Calculations on the calcium vanadium oxide Ca2VO3 (space group Immm) (+0.8% uniaxial deformation along [010]) with DFT-HSE06 yield a lattice parameter a of 3.263 Å, a lattice constant b of 4.672 Å, a c of 9.752 Å, a density of 4.001 g/cm^3, an average nearest-neighbor distance of 2.256 Å and a shortest O nearest-neighbour distance of 2.216 Å.

With DFT (LDA), we obtain for intermetallic TiCuAl2 (space group P4/mmm) (remark: without LO-TO splitting) a highest-frequency Γ mode without LO–TO splitting of 388 cm⁻¹.

Calculations on intermetallic Ta3Mo (space group P4/nmm) with DFT-r2SCAN yield an atomic volume of 17.3 Å^3/atom.

With DFT-HSE06, we obtain for the scandium zirconium niobium oxide ScZr2NbO8 (space group I-4) a density of 5.636 g/cm^3, an average nearest-neighbor distance of 1.995 Å, a lattice parameter a of 5.042 Å, a c of 10.39 Å and a Sc-site bond length averaged over the 8 nearest neighbours of 2.253 Å.

Calculations on AlBNP (space group Pmm2) with OFR2 yield a calculated electronic band gap of 0.00 eV.

Calculations on the hafnium zirconium carbide HfZrC (space group Pmn2_1) (in the HfTiC lattice) with DFT-HSE06 yield a calculated electronic band gap of 0.00 eV.

Calculations on Al2 In2 P3 Sb1 (space group Cm) with DFT-HSE06 yield a lattice parameter a of 13.61 Å, a lattice constant b of 4.143 Å, a c of 7.174 Å, a density of 4.148 g/cm^3, an average nearest-neighbor distance of 2.450 Å and a β (conventional cell) of 99.60 degrees.

With HSEsol, we obtain for the zinc vanadium oxide ZnV2O6 (space group Amm2) (under 8 GPa pressure) a calculated direct gap E_g,dir of 3.207 eV. In the lab, ZnV2O6 (C2/m) at ambient pressure shows a smallest direct gap of 2.6 eV (powder, diffuse reflectance).

With mBEEF, we obtain for ordered Sr0.5Ca0.5Al (space group Amm2) (remark: doubtful: it relaxed to a cell whose proportions differ from the given one's by over 8%) a DOS near E_F (about ±0.2 eV) of 0.559 states/eV per atom and an average Fermi velocity of 4.955 10⁵ m/s.

Calculations on In1 S3 Si1 (space group P-31m) (-1% (0001) biaxial strain) with HSE06+D3 yield a lowest q = 0 optical phonon frequency ν_opt (minus sign if imaginary) of 57.46 cm⁻¹.

Calculations on intermetallic NbNiAl2 (space group Pmmn) with DFT-HSE06 yield a calculated electronic band gap of 0.00 eV.

Calculations on intermetallic Ti3Ru (space group Fm-3m) with DFT-PBEsol yield a lowest q = 0 optical phonon frequency ν_opt (minus sign if imaginary) of 171.7 cm⁻¹.

With PET-OMAD-S+D3(BJ) (machine-learned potential), we obtain for zincblende HgTe (+1% uniaxial deformation along [111]) a lowest q = 0 optical phonon frequency ν_opt (minus sign if imaginary) of 118.5 cm⁻¹.

Calculations on ordered Al0.6In0.4As (space group Imm2) with DFT-r2SCAN yield a hole effective mass (harmonic mean over directions) of 0.210 mₑ.

With MACE-MPA-0 (machine-learned potential), we obtain for Mg5 S3 Se3 Zn1 (space group R3) a lowest q = 0 optical phonon frequency ν_opt (minus sign if imaginary) of 67.60 cm⁻¹.

With DFT-PBEsol, we obtain for the yttrium aluminum fluoride YAlF6 (space group Fm-3m) a lowest q = 0 optical phonon frequency ν_opt (minus sign if imaginary) of 16.08 cm⁻¹, a ⟨ε_∞⟩ of 1.975, a direction-averaged n(0) of 1.405 and a n_e − n_o of 0.000.